Task: estimate the r2SCAN+SOC result for B4N2PAs in R3m (remark: doubtful: the gap is so narrow that the bands may be crossed or inverted).
Answer: computed lowest direct band-gap energy E_dir 0.821 eV

Task: estimate the DD-r2SCANH result for ZnHfN2 in P3m1, no. 156 (+4.5% uniaxial strain along [0001], other dimensions held).
Answer: computed lowest direct band-gap energy E_dir 3.366 eV

Task: estimate the DD-RSH-CAM result for MgZn2O3 in I-4m2 (at 2 GPa).
Answer: computed lowest direct band-gap energy E_dir 4.749 eV
In experiments on MgZn2O3 (alloy, P63mc), the band gap is 3.99 eV (film, optical transmission).

Task: estimate the DFT-HSE06 result for Tl2PdHgI6 in C2/m.
Answer: computed lowest direct band-gap energy E_dir 2.164 eV

Q: What does B3PW91 give for CaMg2P2 in P-3m1, no. 164 (-3.6% uniaxial strain along [0001])?
A: The computed lowest direct band-gap energy E_dir is 3.505 eV, the strain energy E_s is 8.589 meV atom⁻¹ and the tension-positive uniaxial stress is -3.382 GPa.

Task: estimate the DFT-PBEsol result for Rb2NaIrF6 in Fm-3m, no. 225.
Answer: computed lowest direct band-gap energy E_dir 2.218 eV

Task: estimate the TPSSh result for Au3TaTe4 in P-43m.
Answer: computed lowest direct band-gap energy E_dir 1.904 eV

Task: estimate the DFT-HSE06 result for niobium(III) nitride (NbN) in I41md, no. 109.
Answer: computed lowest direct band-gap energy E_dir 1.209 eV

Task: estimate the N12-SX result for BiSeO in I4/mmm, no. 139 (at 2 GPa).
Answer: computed lowest direct band-gap energy E_dir 1.431 eV

Q: What does PBEsol0+SOC give for MgCd4O5 in I-4, no. 82 (-2.25% uniaxial strain along [001])?
A: The computed lowest direct band-gap energy E_dir is 2.234 eV, the strain energy E_s is 0.698 meV atom⁻¹ and the tension-positive uniaxial stress is -0.629 GPa.

Task: estimate the DD-r2SCANH result for lithium zinc nitride (LiZnN) in F-43m, no. 216.
Answer: computed lowest direct band-gap energy E_dir 1.970 eV
Experiment gives LiZnN (F-43m) a band gap of 1.91 eV (at an unstated temperature).

Task: estimate the DFT (LDA) result for KRbRuS2Cl4 in I-4m2, no. 119.
Answer: computed lowest direct band-gap energy E_dir 0.732 eV